First-principles data

Calculations on CaZn₅ (space group P6/mmm, No. 191) with optB88-vdW yield a volume of 17 Å³ per atom.
With PET-OMAD-S (machine-learned potential), we obtain for RhSe2 (space group P42/mnm) a volume of 20 Å³ per atom. When RhSe2 (Pa-3) is measured, the volume is 17.84 Å³/atom (diffraction).
With spline MEAM (force field), we obtain for Mo (space group Im-3m) a volume of 16 Å³ per atom. Experimentally, it has a volume of 15.58 Å³/atom (diffraction).
With PET-OMAD-S (machine-learned potential), we obtain for ZrGeO₄ (space group I4₁/a, No. 88) a volume of 10 Å³ per atom. In experiments on ZrGeO4 (I41/a), the volume is 10.41 Å³/atom (diffraction).